Simulation summary

formula & space group & measured & method & volume [Å³ per atom] \\
\hline
InMgNbRu & F$\bar{4}$3m & - & r2SCAN & 16.9 \\
AgCuF$_{3}$ & Pbam & - & r2SCAN+U & 12.5 \\
Bi$_{2}$La$_{4}$Sb & I$\bar{4}$2d & - & r2SCAN+rVV10 & 33.6 \\
AsBBa$_{2}$Pd$_{6}$ & R$\bar{3}$m & - & r2SCAN & 19.6 \\
Ba3As2P & P-62m & - & r2SCAN+rVV10 & 34.7 \\
C$_{16}$H$_{24}$AgKN$_{4}$O$_{12}$ & I4/m & volume = 9.69 Å³/atom (100 K, diffraction) & r2SCAN+rVV10 & 9.1 \\
Sr2IrAl2 & R-3m & - & r2SCAN & 30.5 \\
BiLa$_{2}$ & I4/mmm & - & r2SCAN+rVV10 & 33.8 \\
HfSc$_{3}$Si$_{8}$ & Pmm2 & - & r2SCAN & 16.6 \\
Ca$_{3}$CuNi$_{8}$ & R$\bar{3}$m & - & r2SCAN & 14.3 \\
BiSn & C2/m & - & r2SCAN+rVV10 & 30.4 \\
AgAuSi$_{2}$Y & I$\bar{4}$m2 & - & r2SCAN & 18.3 \\